Simulation summary

Task: estimate the r²SCAN+D3(BJ) result for ordered SrSe0.8Te0.2 (I4/m, No. 87) (remark: doubtful).
Answer: average electron effective mass 0.38 m₀

Task: estimate the DFT-PBEsol result for AuAg6In2 (C2/m, No. 12).
Answer: electronic density of states near the Fermi level (within about 0.4 eV) 0.277 states/eV per atom, Hill-averaged shear modulus GH 27.21 GPa, Hill-averaged Young's modulus 75.43 GPa, isotropic Poisson ratio (VRH) 0.386, longitudinal acoustic velocity (polycrystalline average) 3.616 km s⁻¹ and transverse sound velocity vt of the polycrystalline aggregate 1.556 km s⁻¹

Q: What does hybrid DFT (HSE06) give for CsRbSrSe2O8 (R3m)?
A: The enthalpy of formation is -1.59 eV/atom.

Q: What does hybrid DFT (HSE06) give for a Se dopant on a P site in rock-salt scandium phosphide (1 in every 27 substituted) (remark: doubtful: it includes the strain energy of another functional's geometry)?
A: The substitution energy is -1.05 eV.

Q: What does TM give for a neutral Pd-on-Ga antisite in MgPd2Ga (P63/mmc) (32-atom cell)?
A: The electronic density of states near the Fermi level (within about 0.4 eV) is 0.404 states/eV per atom.

In the lab, FeAl (Pm-3m) shows an ordered moment of 0 μB (for Fe).
Q: What does EV93 give for CsCl-type iron monoaluminide?
A: The electronic density of states near the Fermi level (within about 0.4 eV) is 1.113 states/eV per atom, the spin polarization around the Fermi energy is -69.81 % and the maximum spin magnetic moment on a single atom is 0.780 μ_B.

Q: What does PET-OMAD-S (machine-learned potential) give for a neutral Cu-site vacancy in AuAgCu2 (P4/mmm, No. 123) (32-atom supercell, referenced to the pure elements)?
A: The ΔEf is 0.68 eV.

Task: estimate the hybrid DFT (HSE06) result for a two-dimensional crystal of ordered Sb2S0.5Te2.5.
Answer: theoretical largest spacing between adjacent energy levels near the Fermi level 0.872 eV and theoretical E_LUMO − E_HOMO 0.872 eV